1. Mg2PBr in R3m, rhombohedral, (11-20) slab, 8.5 Å thick film: DFT-PBE ionization potential 5.22 eV
2. RbO in Immm, (100) surface, 12.5 Å film: DFT-PBEsol ionization potential 1.96 eV
3. β-trigermanium tetranitride in P63/m, hexagonal, (0001) slab, 6.2 Å thick film: DFT-PBE ionization potential 6.19 eV
4. α-germanium(II) selenide, atomically thin sheet, layer count 3: rev-vdW-DF2 ionization potential 4.71 eV [measured: GeSe (orthorhombic (GeS-type, Pnma)): ionisation energy 5.47 eV (photoemission)]
5. BeZnO2 in P3m1, trigonal, (11-20) slab, 5.9 Å thick film: DFT-PBE ionization potential 6.14 eV
6. ZrTiSeO5, atomically thin sheet: HSEsol (remark: doubtful) ionization potential 7.26 eV
7. ScInN2 in C2/m, (100) surface, 13.7 Å film: DFT-PBEsol ionization potential 4.20 eV
8. 3R-WS2 in R3m, sheet, 2 layers: r2SCAN+D3(BJ) (remark: doubtful) ionization potential 5.50 eV [measured: WS2 (R3m): ionisation energy 5.74 eV (film, 1 layer)]